Calculated properties

Compound  Symmetry  System  Functional  Remark  Result  experiment
orthorhombic Ba$_3$ZrTi$_2$O$_9$  Amm2  H$_\text{O}$ center (next to 1 Ti), 1 in 18  HSE06  doubtful: it includes the strain energy of another functional's geometry  substitutional energy 4.83 eV  -
t-lanthanum niobate  -  Hf$_\text{Nb}$ center, 25% Hf  M06-SX  -  calculated largest energy gap near the Fermi level 5.414 eV; calculated energy separation between the highest filled and lowest empty states 0.348 eV; M$_{tot}$ per cell 1 μB; largest local spin magnetic moment μ$_{spin}$ 0.312 μB  LaNbO4 (C2/c): optical gap 4.35 eV (from a fit that allows for excitons, at an unstated temperature, by diffuse reflectance, on a powder)
orthorhombic Pd$_3$Ag$_4$  Immm  (010) facet, 5.9 Å film  r²SCAN  -  density of states N(E) averaged over approximately E$_F$ ± 0.2 eV 0.445 states/eV per atom  -
CrB-type scandium monosilicide  -  Be$_\text{Si}$ center, 1 in 14  r²SCAN  -  substitutional energy 1.20 eV  -